Calculated properties

compound, symmetry, system, functional, computed band-gap energy [eV], lab value
orthorhombic SiS2, "Ibam, orthorhombic", -, HSE06@PBE, 3.71, -
Be3B2O6, "P42/mnm, tetragonal", under uniaxial strain of -2% in the [100] direction, HSE06@PBE, 9.64, -
NbBiSr2O6, "I4/m, tetragonal", -, HSE06@PBE, 3.45, -
Hg4SeSTe2, P4/mmm, on the lattice of Pb4SeSTe2, PBEsol, 0.00, -
Li2TeO3, "Cc, monoclinic", (100)-plane biaxial strain: -1%, mBJ, 3.77, -
La2O2Te, "I4/mmm, tetragonal", (001)-plane biaxial strain: +2%, GW (G0W0@PBEsol), 3.11, -
GaLaO3, "Imma, orthorhombic", -, PBE, 3.14, "GaLaO3 (orthorhombic perovskite, Pnma): band gap = 4.4 eV"
Sc2Ge2Se5, P-3m1, -, LDA, 0.67, -
AlBN2, "Amm2, orthorhombic", at p = 2 GPa, HSE06@PBE, 3.90, -
C15 NbCr2, Fd-3m, -1% biaxial strain in the (111) plane, revPBE, 0.00, -
HfBa2O4, "I4/mmm, tetragonal", -, PBE, 3.45, -
HgCd5Se5Te, "P3m1, trigonal", -, WC, 0.00, -
alpha-quartz SiO2, "P3221, trigonal", -, r2SCAN, 6.60, "band gap = 9.0 eV (quartz, approximate)"
cubic AlSb, -, at p = 1.5 GPa, PBEsol, 1.09, AlSb (F-43m) at ambient pressure: band gap = 1.6 eV (300 K)
CdF2, Fm-3m, on the lattice of HgF2, GW (G0W0@PBE), 4.69, unstrained CdF2 (Fm-3m): optical gap = 8.0 eV (reflection spectroscopy)
zinc-blende BN, -, (001)-plane biaxial strain: -1%, HSE06@PBE, 5.75, "unstrained BN (cubic, F-43m): band gap = 6.5 eV (300 K)"